{"formula": "Zn2MgO3", "sg": "No. 8", "case": "uniaxially strained by +1.6% along [100]", "xc": "PBE", "atomic volume [A^3/atom]": 12}
{"formula": "HfSe2", "case": "sheet, on the lattice of NbSe2", "xc": "PBEsol", "calculated bandgap energy [eV]": 0.0}
{"formula": "YScInN3", "sg": "P3m1", "case": "+2.4% shear strain between [11-20] and [0001]", "xc": "PET-OMat-S (machine-learned potential)", "remark": "without LO-TO splitting", "maximum zone-center phonon frequency (no LO-TO splitting) [cm-1]": 575}
{"formula": "wurtzite BeTe", "case": "(0001) in-plane biaxial strain of -2.25%", "xc": "GW (G₀W₀@PBEsol)", "remark": "doubtful: the step to a band edge, which was taken from another method's bands, may not hold here", "calculated bandgap energy [eV]": 2.6, "experiment": "unstrained BeTe (F-43m): band gap = 2.8 eV"}
{"formula": "SnGeSi2O8", "sg": "Imm2", "case": "+2% biaxial strain in the (001) plane", "xc": "SevenNet-l3i5 (machine-learned potential)", "E_strain [meV/atom]": 6.950, "mean in-plane normal stress in the tension-positive convention [GPa]": 5.598}
{"formula": "AlCoSc", "sg": "No. 38", "xc": "PBE", "atomic volume [A^3/atom]": 16}
{"formula": "As2Sb2S3Te3", "case": "free-standing 2D crystal", "xc": "HSEsol", "remark": "doubtful", "E_vac − E_CBM [eV]": 4.5}
{"formula": "AgSrSF", "sg": "No. 129", "case": "uniaxial [001] strain of -3.6%, laterally clamped", "xc": "PBEsol", "average distance from each atom to its closest neighbor [Å]": 2.531, "distance from fluorine to the closest atom in its first coordination shell [Å]": 2.443, "longest F bond length in the first coordination shell [Å]": 2.443}
{"formula": "YAgSTe", "sg": "No. 160", "xc": "SevenNet-l3i5 (machine-learned potential)", "lowest zone-center optical phonon frequency (negative if imaginary) [cm-1]": 34.68}
{"formula": "MnCo4Ni3", "sg": "P-4m2", "case": "-1.5% biaxial strain in the (100) plane", "xc": "MEAM (force field)", "atomic volume [A^3/atom]": 11}
{"formula": "hexagonal ZnS", "xc": "LDA", "atomic volume [A^3/atom]": 19, "experiment": "volume = 19.81 Å³/atom (diffraction)"}
{"formula": "Si-III", "case": "(001) in-plane biaxial strain of -2%", "xc": "LDA", "remark": "without LO-TO splitting", "maximum zone-center phonon frequency (no LO-TO splitting) [cm-1]": 502, "experiment": "unstrained Si (Fd-3m): highest zone-centre phonon = 520 cm⁻¹ (Raman scattering)"}
{"formula": "ordered Ge0.75Si0.25", "sg": "No. 156", "case": "(0001)-plane biaxial strain: +2.4%, cell clamped out of plane", "xc": "Tersoff (force field)", "remark": "without LO-TO splitting", "maximum zone-center phonon frequency (no LO-TO splitting) [cm-1]": 416}
{"formula": "Sn2Fe3Ti3", "sg": "No. 187", "xc": "vdW-DF-C09", "density of electronic states g(E) within roughly 0.2 eV on either side of the Fermi level [states/eV per atom]": 1.120, "spin polarisation near the Fermi level [%]": 1.73, "largest local magnetic moment (spin contribution) [Bohr magnetons]": 2.016}
{"formula": "Al2RuCo", "sg": "No. 123", "xc": "PET-OMat-S (machine-learned potential)", "isotropic shear modulus μ (Hill approximation) [GPa]": 102.0, "VRH Young's modulus [GPa]": 257.6, "C11 [GPa]": 275.9, "C12 [GPa]": 118.2, "C13 [GPa]": 133.9, "C33 [GPa]": 303.9}
{"formula": "AlV2C MAX phase", "sg": "No. 194", "case": "uniaxially strained by +3% along [0001]", "xc": "r2SCAN", "average strain perpendicular to the loading direction [%]": -0.653}